Formula & Space group & Functional & Bulk modulus [GPa] & measured \\
\hline
bismuth(III) oxide & P2$_{1}$2$_{1}$2, no. 18 & r2SCAN meta-GGA & 40 & Bi2O3 (alpha, monoclinic, P21/c): bulk modulus 85.4 GPa (powder, 300 K, high-pressure synchrotron XRD) \\
CsTa3TeSe3S2 & Amm2 & r2SCAN meta-GGA & 35 & - \\
Ti$_{3}$Tc$_{23}$Si$_{3}$ & R3m, no. 160 & r2SCAN meta-GGA & 277 & - \\
BaCoO$_{2}$ & Cmmm, no. 65 & r2SCAN+U & 108 & - \\
Ba$_{5}$Bi$_{2}$Te$_{2}$ & Cmcm, no. 63 & r2SCAN+rVV10 & 26 & - \\
BaIr2P2 & P3221 & r2SCAN+rVV10 & 141 & - \\
HoPdSb & Pnma, no. 62 & r2SCAN meta-GGA & 100 & - \\
Tm$_{6}$GaSb$_{2}$ & P-62m, no. 189 & r2SCAN meta-GGA & 69 & - \\
B2 CoGa & - & DFT (PBEsol) & 202 & - \\
Co$_{3}$Sb & Cmcm, no. 63 & r2SCAN meta-GGA & 126 & - \\
InSb$_{4}$Te$_{7}$ & P-3m1, no. 164 & r2SCAN+rVV10 & 33 & - \\
Mg$_{3}$Co$_{6}$IrZnP$_{6}$ & R-3m, no. 166 & r2SCAN meta-GGA & 187 & - \\
K$_{2}$Br & P6$_{3}$/mmc, no. 194 & r2SCAN+rVV10 & 8 & - \\
GaAlF$_{6}$ & R-3, no. 148 & r2SCAN meta-GGA & 44 & - \\
beryllium sulfate & R-3, no. 148 & r2SCAN+rVV10 & 30 & - \\
Nd$_{5}$NSe$_{4}$ & C2/m, no. 12 & r2SCAN meta-GGA & 81 & - \\